Simulation summary

* Zn4Se2STe in Pm: PET-OMat-S (machine-learned potential) V/N 24.2 Å^3/atom
* CsRbIn2O2 in Cm: PBEsol V/N 25.7 Å^3/atom
* CuGaLaNi in R3m, -3% uniaxial strain along [1-100]: MACE-MPA-0 (machine-learned potential) V/N 18.9 Å^3/atom
* Ta4GaGe in I422: PBEsol V/N 16.5 Å^3/atom
* AlGaSc2 in Amm2: PBEsol V/N 19.3 Å^3/atom
* Ag2BC2 in I4/mmm: PET-OMat-S (machine-learned potential) V/N 12.9 Å^3/atom
* C4Si3Ti in P-4m2: GFN1-xTB (tight binding) V/N 11.3 Å^3/atom
* Al4N2PAs in R3m: PBEsol V/N 15.4 Å^3/atom
* BIn3P3Sb in Amm2: HSE06 V/N 23.6 Å^3/atom
* Ag2PdY3 in P4/mmm, at 1 GPa: LDA V/N 21.2 Å^3/atom
* HfIrCu4 in F-43m: PBEsol V/N 12.9 Å^3/atom
* CdI2-type palladium ditelluride, +2% uniaxial strain along [11-20]: MS1 V/N 24.1 Å^3/atom; vs lab value: unstrained PdTe2 (P-3m1): volume 23.90 Å³/atom (113 K, diffraction)
* Mo in Pm-3n: LDA V/N 15.2 Å^3/atom; vs lab value: Mo (Im-3m): volume 15.59 Å³/atom (diffraction)
* TeAsCl in P3m1: r²SCAN+D3(BJ) V/N 26.7 Å^3/atom
* C2NbTa in P4mm: BEEF-vdW V/N 11.3 Å^3/atom
* L12 Ni3Pt, +1% biaxial strain in the (001) plane: r2SCAN V/N 12.0 Å^3/atom
* Co3CuAl2 in P4mm, +3% biaxial strain in the (001) plane: HSE06 V/N 13.0 Å^3/atom
* LiB (lithium monoboride) in P6_3/mmc: SOGGA V/N 10.6 Å^3/atom
* Sr2ThLi2S5 in C2/m: SG4 V/N 22.4 Å^3/atom
* Mo2S6Se2VW in P1: r²SCAN+D3(BJ) V/N 18.2 Å^3/atom
* Cd2Hg2SeTe3 in Pmm2: PBEsol V/N 32.8 Å^3/atom
* Bi3O2S3 in I4/mmm, -3% uniaxial strain along [100]: PET-OMAD-S+D3(BJ) (machine-learned potential) V/N 19.4 Å^3/atom; vs lab value: unstrained Bi3O2S3 (I4/mmm): volume 20.31 Å³/atom (diffraction)
* Al5Bi2PSb2 in Imm2: PET-OMat-S (machine-learned potential) V/N 29.3 Å^3/atom
* Ag3Pt in Pm-3m, +1% uniaxial strain along [111]: r2SCAN V/N 16.7 Å^3/atom
* BaNi4Si4Sr3 in I4mm: r²SCAN+SOC V/N 24.5 Å^3/atom
* F4LaLu3Se4 in Imm2: PET-MAD-S 1.6 (machine-learned potential) V/N 22.1 Å^3/atom
* PdSnZr in P6_3/mmc: r2SCAN V/N 19.3 Å^3/atom; vs lab value: PdSnZr (F-43m): volume 21.05 Å³/atom (diffraction)
* MgLaSn in P63/mmc: PBEsol V/N 26.7 Å^3/atom
* fcc erbium dihydride, +2% biaxial strain in the (110) plane: LDA+U V/N 11.4 Å^3/atom; vs lab value: unstrained ErH2 (Fm-3m): volume 11.20 Å³/atom (diffraction)
* Mo4N3 in R-3m: HSE06 V/N 10.6 Å^3/atom
* AlBr6Rb in P1: r2SCAN V/N 39.4 Å^3/atom
* Al2Ni in Fm-3m: MS-PBEl V/N 15.1 Å^3/atom